formula & symmetry & theory & volume [Å³ per atom] & lab value \\
\hline
HfO8SnTi2 & C2 & SevenNet-0+D3(BJ) (machine-learned potential) & 11 & - \\
chalcopyrite CuGaSe2 & I-42d & PET-OMAD-S (machine-learned potential) & 21 & volume = 21.76 Å³/atom (293 K, diffraction) \\
ordered Mg0.5Zn0.5O & P3m1 & PET-MAD-S 1.6+D3(BJ) (machine-learned potential) & 12 & - \\
Cu3SSe3V & R3m & LDA & 20 & - \\
dhcp potassium metal & - & PBEsol & 61 & K (Im-3m): volume = 72.23 Å³/atom (78 K, diffraction) \\
Nb2TaCN2 & I4mm & MACE-MPA-0 (machine-learned potential) & 11 & - \\
Al2InGa3Sb6 & P31m & PET-OMAD-S (machine-learned potential) & 30 & - \\
AsGaTa & C2 & PBEsol & 16 & - \\
LiIrGa2 & Fm-3m & PET-OMAD-S (machine-learned potential) & 14 & volume = 13.53 Å³/atom (diffraction) \\
Ge6Si5Sn & Pm & PET-MAD-S 1.6 (machine-learned potential) & 23 & - \\
ordered In0.6Al0.4As0.4Sb0.6 & Imm2 & PET-MAD-S 1.6 (machine-learned potential) & 30 & - \\
ordered Sn0.5Si0.5O2 & Pmmm & SevenNet-0 (machine-learned potential) & 10 & - \\
AsPdSe & P213 & r2SCAN & 19 & volume = 18.87 Å³/atom (diffraction) \\
GeSi4Sn & P3m1 & r2SCAN & 23 & - \\
Cl6NiRb2Zn & P-3m1 & MACE-MPA-0+D3(BJ) (machine-learned potential) & 25 & - \\
Ge2MoTi & P-6m2 & PBE & 16 & - \\